Calculations on Ag7Ga2 (P-3m1) (-1% uniaxial strain along [0001]) with TPSS yield a D(E) averaged from about 0.2 eV below to about 0.2 eV above E$_{F}$ of 0.280 states/eV per atom.
Calculations on RuO$_{4}$ (C2/c, #15) (-0.75% [100] uniaxial strain) with r²SCAN+D3(BJ) yield a median energy of optical transitions of 4.681 eV, a ΔE vs. the undeformed cell of 0.154 meV atom⁻¹ and a uniaxial normal stress (compression negative) of -0.219 GPa.
With PBEsol, we obtain for orthorhombic lithium aluminum selenide (No. 43) a median energy of optical transitions of 5.886 eV.
When unstrained CuGaS2 (I-42d) is measured, the band gap is 2.5 eV (10 K, free-exciton photoluminescence). With SCAN0, we obtain for chalcopyrite CuGaS2 (I-42d) (-3% uniaxial strain along [110]) a computed VBM–CBM gap of 3.14 eV.
With r2SCAN, we obtain for Sb$_{9}$Se$_{4}$S$_{2}$ (P$\bar{1}$, #2) a density of 5.630 g/cm3, an average nearest-neighbor distance of 2.683 Å, a cell parameter a of 7.091 Å, a unit-cell edge length b of 7.284 Å, a c of 9.924 Å and an average distance from the Sb site to its first coordination shell of 2.844 Å.
Calculations on SrCoZn$_{3}$ (Pm$\bar{3}$m, #221) (external pressure of 15 GPa) with MACE-MPA-0 (machine-learned potential) yield an atomic volume of 17.4 Å3/atom.
Calculations on Nb$_{4}$Ni$_{3}$ (P6/mmm, #191) with HSE06 yield a computed VBM–CBM gap of 0.00 eV.
Calculations on triclinic tetrathiafulvalene (C$_{6}$H$_{4}$S$_{4}$) (external pressure of 1.5 GPa) with MVS (remark: doubtful) yield an electron effective mass of 2.57 m0.
Calculations on Ca$_{3}$Sc$_{3}$Sn$_{2}$TaO$_{14}$ (P321, #150) with TPSS (remark: doubtful: it includes the strain energy of another functional's geometry) yield a heat of formation of -2.80 eV/atom.
With HSE06, we obtain for SrAg2CuF8 (I-4) a net magnetic moment μ of 0.08 Bohr magnetons per atom.
Calculations on ScAgSi$_{2}$ (P4/nmm, #129) with r2SCAN yield a bulk elastic modulus of 94 GPa.
Calculations on MnPt$_{2}$Cd (P4/mmm, #123) with PBEsol yield a computed VBM–CBM gap of 0.00 eV.